Simulation summary

an optimally tuned hybrid with spin-orbit coupling gives silver tungsten oxide (Ag2WO4) [Pnn2] (geometry optimized with HSE06) a theoretical band gap of 4.69 eV. In the lab, Ag2WO4 (Pnn2) shows an optical gap of 3.22 eV (at an unstated temperature, on a commercial sample). PBE0 gives α-quartz GeO2 a theoretical band gap of 6.23 eV. In experiments on GeO2 (P3121), the band gap is 6.6 eV (hexagonal, quartz type). r²SCAN predicts that tephroite (Mn2O4Si) has a spin moment of Mn of 4.21 μB. Experiment gives it an ordered moment of 5 μB (orthorhombic, for Mn, 4.2 K). r2SCANh gives NaGe3P3 [Pmc21] a volume of 22.7 Å³/atom. Experimentally, NaGe3P3 (Pmc21) has a volume of 22.51 Å³/atom (93 K, diffraction). r2SCANh predicts that chromium arsenide (CrAs) [Pnma] has a spin moment of Cr of 3.02 μB and a spin moment of As of 0.00 μB. Experimentally, CrAs (Pnma) has an ordered moment of 1.7 μB (MnP type, for Cr, double-helical magnetic order). PBE0 gives Ag2RbS4Sb [P3_221] (structure from r2SCAN with the rVV10 vdW correction) a theoretical band gap of 2.38 eV. mBJ predicts that stannite CdCu2Se4Sn (r2SCAN-optimized structure) has a theoretical band gap of 0.26 eV. Experimentally, it has a band gap of 0.89 eV (tetragonal). r2SCAN+rVV10 gives inverse spinel CuFe2O4 [Imma] a volume of 10.4 Å³/atom.